DFT results

## germanium monosulfide, free-standing 2D crystal, on the lattice of GeSe
PBE results
CBM depth below vacuum: 3.53 eV

## ZrTiNbN3 (space group Imm2, No. 44), -1.5% uniaxial strain along [100]
PBE results
cell volume per atom: 10.8 Å^3/atom

## Pb3ZnS4 (space group R-3m, No. 166), at 4 GPa
PBEsol results
relative change in volume ΔV/V_0: -5.241 %

## ordered In0.25Ga0.75Sb (space group Amm2, No. 38)
PBE results
cell volume per atom: 31.6 Å^3/atom

## Lu2InGaO6 (space group P-6m2)
MACE-MPA-0 (machine-learned potential) results
cell volume per atom: 13.1 Å^3/atom

## Ba2TiTaO6 (space group P4/mmm, No. 123), on the lattice of Pb2TiTaO6
SCAN results
DOS within ~0.2 eV of E_F: 0.208 states/eV per atom

## ordered Hf0.75Zr0.25Se2 (space group P-42m, No. 111)
PBEsol results
formation energy from the elements: -1.06 eV per atom

## CoFe (space group Cmmm, No. 65), +1.5% uniaxial strain along [001]
LDA results
magnetic moment: 2.16 μB per atom
experimental value: unstrained CoFe (Pm-3m): saturation moment per atom 2.4 μB (nearly complete atomic order)

## MgCd2Zn3O6 (space group Cm, No. 8)
PBEsol results
cell volume per atom: 13.2 Å^3/atom

## Ag3Al5 (space group P4/mmm, No. 123), +3% biaxial strain in the (001) plane, other dimensions held
LDA results
DOS within ~0.2 eV of E_F: 0.347 states/eV per atom

## tin dioxide (space group P63/mmc, No. 194)
PET-OMat-S (machine-learned potential) results
cell volume per atom: 29.4 Å^3/atom
experimental value: SnO2 (P42/mnm): volume 11.97 Å³/atom (diffraction)

## ordered NiGe0.5Si0.5 (space group Pmc21, No. 26)
PBEsol results
DOS within ~0.2 eV of E_F: 0.274 states/eV per atom